Calculated properties

compound & space group & case & experiment & theory & remark & result \\
\hline
KNa$_{2}$P$_{3}$O$_{9}$ & No. 2 & at 300 K & - & r2SCAN meta-GGA & - & upper cut-off frequency enclosing 50% of the integrated spectral thermal conductivity κ(ω) for 100 nm grains 48 cm^-1; upper cut-off frequency enclosing 90% of the integrated spectral thermal conductivity κ(ω) for 100 nm grains 149 cm^-1 \\
Ca$_{10}$(PO$_{4}$)$_{6}$Se & No. 147 & - & - & r2SCAN meta-GGA & - & average second-order on-site IFC of Ca atoms 119 N/m; average second-order on-site IFC of P atoms 1021 N/m; average second-order on-site IFC of O atoms 327 N/m; average second-order on-site IFC of Se atoms 96 N/m \\
CrTaNbO6 & P42nm & - & - & PBEsol+U & - & ω$_{LO}$,max 775 cm^-1 \\
Sr$_{4}$Fe$_{4}$O$_{11}$ & No. 65 & - & - & r2SCAN+U & without LO-TO splitting & top zone-centre optical mode 693 cm^-1 \\
BaNi$_{2}$P$_{2}$ & No. 139 & - & superconducting temperature = 3 K & r2SCAN meta-GGA & - & electron–phonon coupling constant λ 0.65; share of the total EPC constant due to the three lowest-frequency phonon branches 24 %; superconducting transition temperature 3.4 K; T$_{c}$^aniso 3.7 K; McMillan T$_{c}$ 3.8 K; T$_{c}$^AD 4.0 K \\
ordered BaTe$_{0.2}$S$_{0.8}$ & No. 12 & at 300 K & - & r2SCAN+rVV10 & - & lattice component of thermal conductivity (κ$_{l}$) 2.9 W/(m K); isotopically pure lattice thermal conductivity 2.9 W/(m K); lattice thermal conductivity κ$_{L}$ for 100 nm grains 1.8 W/(m K); lattice thermal diffusivity α$_{L}$ 2.5 mm²/s; isochoric heat capacity Cv 1.16 MJ/(m³ K); heat-capacity-weighted anharmonic phonon linewidth as a percentage of frequency 2.8 \\
ZnSc2Se4 & Fd-3m & electrons & - & r2SCAN with spin–orbit coupling & The undoped crystal's own electrons and holes change the coefficient by 10 μV/K or more up to 10¹⁸ per cm³ at 600 K and up to 10¹⁹ at 900 K, and the second set's often at heavier doping and lower temperature too. Those values hang on the gap, and on giving electrons and holes the same relaxation time. r2SCAN usually makes a gap too narrow. HSE06 gives these bands a gap of 0.85 eV & highest power factor normalised by the relaxation time at 300 K 1.9 ×10¹⁰ W/(m K² s); highest power factor normalised by the relaxation time at 600 K 5.2 ×10¹⁰ W/(m K² s); highest power factor normalised by the relaxation time at 900 K 9.5 ×10¹⁰ W/(m K² s) \\
FeP4 & C2221 & at 300 K & - & r2SCAN meta-GGA & - & percentage ratio of third-order to harmonic forces under classical thermal sampling 12; four-phonon share of heat-carrying phonon scattering in per cent 4; tunnelling contribution as a percentage of thermal conductivity 0.00 \\
LaCuSe$_{2}$ & No. 14 & at 300 K & - & r2SCAN meta-GGA & - & lattice thermal conductivity (κ$_{l}$) along [100] 1.2 W/(m K); lattice thermal conductivity along [010] 1.4 W/(m K); κ$_{L}$ along c 1.2 W/(m K) \\
Ag$_{2}$MgTiSe$_{4}$ & No. 82 & n-type carriers & - & HSE06 with spin–orbit coupling & - & highest power factor normalised by the relaxation time at 300 K 12 ×10¹⁰ W/(m K² s); highest power factor normalised by the relaxation time at 600 K 26 ×10¹⁰ W/(m K² s); highest power factor normalised by the relaxation time at 900 K 35 ×10¹⁰ W/(m K² s) \\
ordered SnTe$_{0.5}$Se$_{1.5}$ & No. 6 & at 300 K & - & r2SCAN+rVV10 & - & median mean free path (MFP) of heat-conducting phonons 27 nm; median group speed of heat-conducting phonon modes 2.1 km s⁻¹; median lifetime of heat-carrying phonons 11 ps \\
SrZrGe2O7 & C2 & electrons & - & HSE06 with spin–orbit coupling & - & thermopower at 900 K for a doping level of 1e+18 cm⁻³ -545 μV/K; thermopower at 900 K for a doping level of 1e+19 cm⁻³ -348 μV/K; thermopower at 900 K for a doping level of 1e+20 cm⁻³ -166 μV/K; thermopower at 900 K for a doping level of 1e+21 cm⁻³ -54 μV/K \\